crystal, space group, method, result, experimental value
CaSc2Zr6C4O8, P-3m1, r2SCAN, calculated Eg (direct) 0.65 eV, -
Zn2VN3, Cmc21, HSE06, calculated Eg (direct) 2.53 eV, "Zn2VN3 (alloy, P63mc): band gap = 2.15 eV (film, optical transmittance edge)"
Na2ZnGeO4, Pc, HSE06, calculated Eg (direct) 4.62 eV, -
LiGe2N3, Cmc21, HSE06, calculated Eg (direct) 4.38 eV; calculated band gap including spin-orbit coupling 4.37 eV, "optical gap = 3.9 eV (at room temperature, by diffuse reflectance, on a powder), band gap = 4.16 eV"
Lu5Y6CuO18, Cm, HSE06, calculated Eg (direct) 2.11 eV; calculated band gap including spin-orbit coupling 2.08 eV, -
arsenic pentoxide, C2/c, HSE06, calculated Eg (direct) 4.07 eV, -
Ag2MnSiSe4, Pmn21, HSE06, calculated Eg (direct) 2.01 eV; calculated band gap including spin-orbit coupling 2.00 eV, -
OsSiS, Pmn21, HSE06, calculated Eg (direct) 1.61 eV; calculated band gap including spin-orbit coupling 0.83 eV, -
Na2SO4, P6222, HSE06, calculated Eg (direct) 6.43 eV, -
Cs3SiF7, P4/mbm, HSE06, calculated Eg (direct) 8.06 eV, -
sodium superoxide, Cmcm, r2SCAN, calculated Eg (direct) 0.49 eV, -
rhombohedral lanthanum aluminate, -, HSE06, calculated Eg (direct) 5.37 eV, band gap = 5.6 eV (perovskite)